First-principles data

Compound & Space group & Theory & Volume [Å³ per atom] & expt. \\
\hline
RaBaSn2O6 & P4/mmm, tetragonal & r2SCAN & 14 & - \\
LaIrC$_{2}$ & Amm2, #38 & r2SCAN & 15 & - \\
Sn$_{3}$TeI$_{2}$Br$_{2}$ & P$\bar{3}$m1, #164 & r²SCAN+rVV10 & 36 & - \\
AlSiCN & R3m, #160 & r²SCAN+D4 & 10 & - \\
CoSc$_{7}$Cl$_{12}$ & R$\bar{3}$, #148 & r2SCAN & 23 & - \\
BaGa$_{6}$ & P4/mmm, #123 & r2SCAN & 22 & - \\
BaPd$_{2}$Al$_{2}$ & I4/mmm, #139 & PBEsol & 22 & - \\
Tl$_{2}$PtI$_{6}$ & Fm$\bar{3}$m, #225 & r2SCAN & 38 & - \\
LiTm$_{2}$PS$_{2}$ & P$\bar{3}$m1, #164 & r2SCAN & 20 & - \\
KMgBr$_{3}$ & Cmcm, #63 & r²SCAN+rVV10 & 28 & - \\
Mn$_{3}$BN & Cmcm, #63 & r2SCAN & 10 & - \\
Ho$_{2}$CoGe$_{6}$ & Amm2, #38 & r2SCAN & 19 & - \\
CdI2-type ZrTe$_{2}$ & - & r²SCAN+rVV10 & 31 & - \\
Pa$_{3}$Co$_{2}$Ge$_{3}$ & Cmcm, #63 & r2SCAN & 19 & - \\
CaAl4 & I4/mmm & r2SCAN & 21 & - \\
NaAcRh4 & F-43m & r2SCAN & 18 & - \\
MoB3 & R-3m & r2SCAN & 8 & - \\
KRh$_{2}$Ge$_{2}$ & I4/mmm, #139 & r2SCAN & 20 & - \\
Zn2AlSbSe2 & Imm2 & HSE06 & 25 & - \\
Cd3SCl4 & P3m1 & PBE+D3 & 24 & - \\
HfO$_{2}$ & Pnma, #62 & r2SCAN & 11 & HfO2 (P21/c): volume 11.53 Å³/atom (diffraction) \\
PbZnF$_{6}$ & R$\bar{3}$, #148 & r²SCAN+rVV10 & 13 & volume 13.86 Å³/atom (diffraction) \\
Re$_{2}$Al$_{3}$Ge & P4mm, #99 & r2SCAN & 14 & - \\
Ba2Cu3Ag & Pmm2 & r2SCAN & 26 & - \\
Ca2YOF5 & Imm2 & PBEsol & 13 & - \\
Ac$_{2}$Se & P4/nmm, #129 & PBE & 38 & - \\
Ni$_{4}$PdGaAs & P4/mmm, #123 & r2SCAN & 13 & - \\
Pb$_{4}$GeS$_{5}$ & P1, #1 & HSE06 & 26 & - \\
ThRu$_{2}$B$_{2}$ & Fddd, #70 & r2SCAN & 15 & - \\
Mo$_{5}$GaGe$_{2}$ & I4/mcm, #140 & r2SCAN & 15 & - \\
Li2TbIn & Fm-3m, cubic & PBEsol & 19 & - \\
cubic perovskite CsMgH$_{3}$ & - & r2SCAN & 15 & - \\